DFT (PBEsol) predicts that Mn2Fe9Co (#187) (remark: doubtful) has a lattice constant a of 2.433 Å, a lattice constant c of 23.15 Å, a density of 9.392 g/cm³, a mean distance to the nearest neighbour of 2.379 Å, a shortest distance from Mn to its first shell of neighbours of 2.389 Å and a longest distance from Mn to its first shell of neighbours of 2.433 Å.
DFT (PBEsol) gives CaLaIrPt (#38) a lattice constant a of 4.174 Å, a lattice constant b of 3.984 Å, a lattice constant c of 10.93 Å, a density of 10.35 g/cm³ and a mean distance to the nearest neighbour of 2.838 Å.
r2SCAN meta-GGA gives pyrite-type PdS2 (Pa-3) (at 4 GPa) a lattice constant a of 5.855 Å, a density of 5.645 g/cm³, a mean distance to the nearest neighbour of 2.173 Å and a mean distance from the S site to its 4 nearest neighbours of 2.368 Å. In the lab, PdS2 (orthorhombic, Pbca) at ambient pressure shows a density of 4.71 g/cm³.
r2SCAN meta-GGA predicts that Mg2PtGaO6 (#146) has a lattice constant a of 5.106 Å, a lattice constant c of 13.58 Å, a density of 6.652 g/cm³ and a mean distance to the nearest neighbour of 1.970 Å.
r2SCAN meta-GGA gives Ti2Ta2Nb2C3 (#12) a lattice constant a of 10.93 Å, a lattice constant b of 3.128 Å, a lattice constant c of 7.498 Å, a density of 9.151 g/cm³, a mean distance to the nearest neighbour of 2.147 Å and a β of the conventional cell of 105.9 °.
r2SCAN meta-GGA gives Zr2Ti4GeAs2 (Amm2) (at 3 GPa) a lattice constant a of 3.659 Å, a lattice constant b of 12.23 Å, a lattice constant c of 6.985 Å, a density of 6.337 g/cm³, a mean distance to the nearest neighbour of 2.632 Å and a shortest distance from Ti to its first shell of neighbours of 2.490 Å.
HSE06 hybrid DFT predicts that Y2TaN3O (#71) (at 15 GPa) has a lattice constant a of 3.796 Å, a lattice constant b of 3.892 Å, a lattice constant c of 11.97 Å, a density of 7.824 g/cm³, a mean distance to the nearest neighbour of 2.018 Å and a shortest distance from Y to its first shell of neighbours of 2.139 Å.
HSE06+D3 gives InAlCl6 (#5) (+1.5% uniaxial strain along [100]) a lattice constant a of 6.319 Å, a lattice constant b of 10.71 Å, a lattice constant c of 6.400 Å, a density of 2.878 g/cm³, a mean distance to the nearest neighbour of 2.354 Å and a shortest distance from Al to its first shell of neighbours of 2.327 Å.
r2SCAN meta-GGA gives TaSiC2 (P3m1) (-1.6% biaxial strain in the (0001) plane) a lattice constant a of 3.171 Å, a lattice constant c of 27.61 Å, a density of 8.049 g/cm³, a mean distance to the nearest neighbour of 1.949 Å, a shortest distance from Ta to its first shell of neighbours of 2.026 Å and a longest distance from Ta to its first shell of neighbours of 2.215 Å.
DFT (PBEsol) predicts that MnPt3Ni4 (#123) (-1% biaxial strain in the (001) plane) (remark: not the ground state) has a lattice constant a of 2.658 Å, a lattice constant c of 14.12 Å, a density of 14.56 g/cm³, a mean distance to the nearest neighbour of 2.559 Å, a shortest distance from Pt to its first shell of neighbours of 2.599 Å and a longest distance from Pt to its first shell of neighbours of 2.658 Å.
r²SCAN+D3(BJ) gives C14H4Te12 (P-1) (at 4.5 GPa) a lattice constant a of 6.416 Å, a lattice constant b of 6.597 Å, a lattice constant c of 13.49 Å, a density of 5.419 g/cm³, a mean distance to the nearest neighbour of 1.570 Å and a shortest distance from H to its first shell of neighbours of 1.084 Å.
DFT (PBEsol) predicts that In2Te (Cm) has a lattice constant a of 13.12 Å, a lattice constant b of 4.367 Å, a lattice constant c of 6.500 Å, a density of 6.703 g/cm³, a mean distance to the nearest neighbour of 3.059 Å and a β of the conventional cell of 108.1 °. Measurements on In2Te (phase not stated) find a density of 6.47 g/cm³.
HSE06 hybrid DFT predicts that MgPb3TeS2Se (#1) (at 1 GPa) has a lattice constant a of 7.371 Å, a lattice constant b of 8.403 Å, a lattice constant c of 8.492 Å, a density of 7.085 g/cm³, a mean distance to the nearest neighbour of 2.768 Å and a shortest distance from Te to its first shell of neighbours of 2.868 Å.
r2SCAN meta-GGA gives Sr2Ga2Bi (#65) (+3% biaxial strain in the (001) plane) a lattice constant a of 4.440 Å, a lattice constant b of 15.37 Å, a lattice constant c of 4.437 Å, a density of 5.745 g/cm³, a mean distance to the nearest neighbour of 3.031 Å and a shortest distance from Bi to its first shell of neighbours of 3.226 Å.
r²SCAN+D3(BJ) predicts that Sn4S5Te3 (#156) (-1% uniaxial strain along [1-100]) has a lattice constant a of 3.795 Å, a lattice constant c of 25.03 Å, a density of 5.376 g/cm³, a mean distance to the nearest neighbour of 2.694 Å, a shortest distance from Sn to its first shell of neighbours of 2.594 Å and a longest distance from Sn to its first shell of neighbours of 2.894 Å.
HSE06+D3 gives C2HCl5 (#62) (at 0.5 GPa) a lattice constant a of 10.45 Å, a lattice constant b of 10.57 Å, a lattice constant c of 6.174 Å, a density of 1.972 g/cm³, a mean distance to the nearest neighbour of 1.562 Å and a shortest distance from C to its first shell of neighbours of 1.089 Å.
DFT (PBEsol) gives Fe2ZnSi (#123) (+1.5% uniaxial strain along [001]) a lattice constant a of 2.750 Å, a lattice constant c of 5.829 Å, a density of 7.726 g/cm³, a mean distance to the nearest neighbour of 2.388 Å, a shortest distance from Zn to its first shell of neighbours of 2.524 Å and a longest distance from Zn to its first shell of neighbours of 2.915 Å.
r²SCAN+D3(BJ) gives W2S3Se (#8) (-1.2% biaxial strain in the (100) plane) a lattice constant a of 12.80 Å, a lattice constant b of 3.165 Å, a lattice constant c of 5.476 Å, a density of 8.207 g/cm³, a mean distance to the nearest neighbour of 2.416 Å and a shortest distance from W to its first shell of neighbours of 2.392 Å.
r2SCAN meta-GGA predicts that Sc5Ag4In (P4/mmm) has a lattice constant a of 3.434 Å, a lattice constant c of 17.39 Å, a density of 6.246 g/cm³, a mean distance to the nearest neighbour of 2.969 Å, a shortest distance from In to its first shell of neighbours of 3.097 Å and a longest distance from In to its first shell of neighbours of 3.597 Å.
r2SCAN meta-GGA predicts that hcp Al (P63/mmc) has a lattice constant a of 2.821 Å, a lattice constant c of 4.631 Å, a density of 2.808 g/cm³, a mean distance to the nearest neighbour of 2.821 Å, a shortest distance from Al to its first shell of neighbours of 2.821 Å and a longest distance from Al to its first shell of neighbours of 2.831 Å. Experimentally, Al (fcc, Fm-3m) has a density of 2.71 g/cm³ (293 K).
rev-vdW-DF2 predicts that Sr2NiO2Br2 (I4/mmm) (no spin) has a lattice constant a of 3.905 Å, a lattice constant c of 17.96 Å, a density of 5.163 g/cm³ and a mean distance to the nearest neighbour of 2.473 Å.
r2SCAN meta-GGA predicts that NiCu3Ru5 (#44) has a lattice constant a of 3.659 Å, a lattice constant b of 7.973 Å, a lattice constant c of 7.804 Å, a density of 11.01 g/cm³, a mean distance to the nearest neighbour of 2.569 Å and a shortest distance from Ru to its first shell of neighbours of 2.565 Å.
HSE06 hybrid DFT predicts that SrCuSF (P4/nmm) (-2.4% uniaxial strain along [001]) has a lattice constant a of 3.989 Å, a lattice constant c of 8.480 Å, a density of 4.978 g/cm³, a mean distance to the nearest neighbour of 2.440 Å, a shortest distance from Cu to its first shell of neighbours of 2.422 Å and a longest distance from Cu to its first shell of neighbours of 2.422 Å. Experimentally, unstrained SrCuSF (P4/nmm) has a = 3.957, c = 8.66 Å (diffraction).
r2SCAN meta-GGA predicts that Ba2AuN (#63) (+2% biaxial strain in the (001) plane) has a lattice constant a of 3.951 Å, a lattice constant b of 20.39 Å, a lattice constant c of 5.555 Å, a density of 7.208 g/cm³, a mean distance to the nearest neighbour of 2.874 Å and a shortest distance from N to its first shell of neighbours of 2.743 Å.